DFT results

We ran r²SCAN on MgTiO₃ (P4mm) (remark: doubtful) and found that its hole effective mass (harmonic mean over directions) is 1.416 mₑ. When ordered AlP₀.₅As₀.₅ (R3m) (-3% biaxial strain parallel to (0001), zero out-of-plane strain) is calculated with DFT-LDA, the hole effective mass (harmonic mean over directions) is 0.311 mₑ. When ordered In₀.₂Al₀.₈N (R3̄m) is calculated with mBJ (remark: doubtful), the hole effective mass (harmonic mean over directions) is 0.929 mₑ. When Pb₂SnCd₂Se₅ (R3m) is calculated with GGA-PBEsol (remark: doubtful: the gap is so narrow that the bands may be inverted), the hole effective mass (harmonic mean over directions) is 0.343 mₑ. We ran GGA-PBE on cubic Sr₂CdWO₆ (at 2 GPa) (remark: doubtful) and found that its hole effective mass (harmonic mean over directions) is 0.641 mₑ. Experimentally, HfO2 (P21/c) has a shear modulus of 109.2 GPa (powder, sonic resonance at room temperature). Experimentally, HfO2 (monoclinic, P21/c) has a Young's modulus of 246 GPa (ceramic, 298 K). We ran GGA-PBE on cubic HfO₂ and found that its hole effective mass (harmonic mean over directions) is 0.723 mₑ, its polycrystalline shear modulus in the Voigt-Reuss-Hill approximation is 113.0 GPa, its modulus of elasticity (Hill average) is 295.0 GPa, its C11 is 563.8 GPa and its C12 is 96.22 GPa. We ran rev-vdW-DF2 on Ge₂SbInS₅ (P3m1) and found that its hole effective mass (harmonic mean over directions) is 1.223 mₑ. When ordered Sn₀.₆Si₀.₄ (Cm) is calculated with r²SCAN, the hole effective mass (harmonic mean over directions) is 0.073 mₑ. We ran DFT-LDA on Ca3BN3 (P4/mmm) (+0.75% uniaxial strain along [100]) (remark: doubtful) and found that its hole effective mass (harmonic mean over directions) is 0.604 mₑ. When ordered ScTa₀.₅Nb₀.₅O₄ (I4̄) is calculated with r2SCAN+D3(BJ)-ATM, the hole effective mass (harmonic mean over directions) is 1.812 mₑ. When MgS (P6₃mc) (-2.25% biaxial strain parallel to (112̄0), zero out-of-plane strain) is calculated with GGA-PBEsol, the hole effective mass (harmonic mean over directions) is 0.685 mₑ, the elastic strain energy is 9.309 meV/atom and the average of the two in-plane principal stresses (tension taken as positive) is -3.049 GPa. We ran GGA-PBE on Zn2CdTe3 (Cmc21) and found that its hole effective mass (harmonic mean over directions) is 0.195 mₑ. We ran r²SCAN on ordered AlP₀.₂As₀.₈ (R3m) (lattice fixed to that of Ga₅PAs₄) and found that its hole effective mass (harmonic mean over directions) is 0.309 mₑ. When ordered BaZr₀.₅Ti₀.₅O₃ (P4/mmm) is calculated with r2SCAN+rVV10 (remark: doubtful), the hole effective mass (harmonic mean over directions) is 1.286 mₑ. When ordered Cd₀.₂₅Zn₀.₇₅O (I4̄2m) is calculated with GGA-PBE (remark: doubtful: the gap is so narrow that the bands may be inverted), the hole effective mass (harmonic mean over directions) is 0.216 mₑ. When Ca₂Zn₃Se₂Te₃ (R3m) is calculated with r²SCAN, the hole effective mass (harmonic mean over directions) is 0.496 mₑ.